| Compound | Symmetry | System | Method | Remark | Result | measured |
|---|---|---|---|---|---|---|
| CSe₂ | P4₂/mnm | - | HSE06+D3 | - | lattice constant a 5.808 Å; lattice constant c 6.348 Å; density 2.635 g/cm³; mean distance to the nearest neighbour 1.686 Å; shortest distance from Se to its first shell of neighbours 1.686 Å; longest distance from Se to its first shell of neighbours 1.686 Å | - |
| Hf-Ti-Zn compound HfTi₂Zn₃ | P4/mmm | - | HSEsol | without LO-TO splitting | highest zone-center phonon 256 cm-1 | - |
| Zr-Cu compound ZrCu₈ | I4/mmm | on the lattice of ZrPt8 | DFT (r2SCAN) | - | mean distance to the nearest neighbour 2.707 Å; mean distance from the Cu site to its 12 nearest neighbours 2.807 Å | - |
| NaBiTi2O6 | C2/m | - | DFT (r2SCAN) | - | shear modulus (Hill average) 39.36 GPa; Young's modulus (Hill average) 99.88 GPa; energy relative to the C2/c structure 15.01 meV/atom; Poisson's ratio (Hill average) 0.269; longitudinal speed of sound in a polycrystal 5.197 km/s | - |
| Sc-Pt-Ga compound Sc₂PtGa | P4/mmm | on the lattice of Sc2CoGa | MS-B86bl | - | calculated band gap 0.0 eV | - |
| C₂Cl₁₆Si₆ | P1̄ | - | GW (G₀W₀@r²SCAN) | - | calculated band gap 7.6 eV | - |
| YScTi2V2Ir4 | C222 | -4.5% biaxial strain in the (001) plane | MACE-MPA-0 (machine-learned potential) | doubtful: it relaxed to a cell whose proportions differ from the given one's by over 8% | energy relative to the unstrained cell 45.76 meV/atom; mean in-plane stress, positive in tension -8.717 GPa | - |
| Hf-Sn compound Hf₃Sn | Pm3̄n | - | DFT (r2SCAN) | - | volume 22 Å³/atom | - |
| Ba₂SrIrSe₆ (barium strontium iridium selenide) | Fm3̄m | - | vdW-DF-cx | doubtful: a missing or small moment may come from starting with too little spin, or none | calculated band gap 0.0 eV | - |
| Au3Ge | Pmmn | - | hybrid DFT (HSE06) | doubtful: it includes the strain energy of another functional's geometry | formation energy 0.1 eV/atom | - |
| SiC | P3m1 | +1% biaxial strain in the (11-20) plane | MEAM (force field) | - | energy relative to the unstrained cell 3.069 meV/atom; mean in-plane stress, positive in tension 4.712 GPa | - |
| Mn₂C (manganese carbide) | Pnnm | +1.6% uniaxial strain along [010] | WC | - | magnetic moment 1.0 μB/atom | - |
| MgZn3S2TeSe | Pm | - | PET-OMat-S (machine-learned potential) | - | formation energy -0.8 eV/atom | - |
| NaBaAgHfS₄ | P4̄2c | - | hybrid DFT (HSE06) | - | calculated band gap 2.7 eV | - |
| BaV4O9 | Pmmn | - | DFT (PBEsol) | - | calculated band gap 0.0 eV | - |
| Ta-Nb-W compound TaNbW₆ | Cmmm | - | DFT (r2SCAN) | - | formation energy -0.1 eV/atom | - |
| MnPd₅As (manganese palladium arsenide) | P4/mmm | spins up-up-down | SCAN+rVV10 | doubtful | energy relative to the parallel start 73.92 meV per Mn atom | - |
| Sc-Pd-Au compound Sc₄Pd₃Au | Pm | - | MACE-MPA-0 (machine-learned potential) | - | bulk modulus 87 GPa | - |
| BaLaNO | R3m | -0.8% biaxial strain in the (0001) plane | MACE-MPA-0 (machine-learned potential) | - | energy relative to the unstrained cell 1.399 meV/atom; mean in-plane stress, positive in tension -1.415 GPa | - |
| Fe-Co-Cd compound FeCo₅Cd₂ | I4/mmm | - | DFT (PBEsol) | - | formation energy 0.2 eV/atom | - |
| In₇AlSb₈ (indium aluminum antimonide) | Amm2 | -1% uniaxial strain along [010] | PET-OMat-S (machine-learned potential) | - | volume 36 Å³/atom | - |
| HfZrTaO₆ (hafnium zirconium tantalum oxide) | Cmcm | - | DFT (PBEsol) | - | volume 11 Å³/atom | - |
| MgBi2Te4 | R-3m | - | rev-vdW-DF2 | - | formation energy -0.4 eV/atom | - |
| C₈H₇BrO₂ | P1̄ | -2% biaxial strain in the (001) plane | rVV10 | - | volume 10 Å³/atom | unstrained C8H7BrO2 (P-1): volume = 10.70 Å³/atom (173 K, diffraction) |